First-principles data

Q: What does r²SCAN+D3(BJ) give for CdI2-type silicon(IV) sulfide ((0001) in-plane biaxial strain of +1.5%)?
A: The V/N is 18.5 Å3/atom.
Experiment gives unstrained SiS2 (I-42d) a volume of 21.34 Å³/atom (diffraction).